Simulation summary

With DFT (LDA), we obtain for TiMo3Fe8 [P3m1] a volume of 11 Å³/atom.

With PET-OMAD-S (machine-learned potential), we obtain for AuZn<sub>2</sub>InSe<sub>4</sub> [I-42m, No. 121] a volume of 25 Å³/atom.

Calculations on LaAlO<sub>3</sub> (lanthanum aluminium oxide) [R3, No. 146] with SevenNet-0 (machine-learned potential) yield a volume of 13 Å³/atom. Experimentally, LaAlO3 (Pm-3m) has a volume of 11.11 Å³/atom (diffraction).

With PET-OMat-S (machine-learned potential), we obtain for Fe2PtPd [Pmmm] a volume of 14 Å³/atom.

With DFT-PBE, we obtain for Ti<sub>3</sub>CuAl<sub>2</sub> [P2/m, No. 10] (+2% (001) biaxial strain) a volume of 16 Å³/atom.

Calculations on NaSbTe<sub>2</sub> [R-3m, No. 166] with DFT-PBEsol yield a volume of 31 Å³/atom.

With DFT (LDA), we obtain for S (elemental sulfur) [P3<sub>2</sub>21, No. 154] (under 1 GPa pressure) a volume of 20 Å³/atom. As measured, S (Fddd) at ambient pressure has a volume of 25.52 Å³/atom (diffraction).

Calculations on WMoN<sub>2</sub> [P-3m1, No. 164] (under uniaxial strain of -1.5% in the [1-100] direction) with DFT-PBE yield a volume of 10 Å³/atom.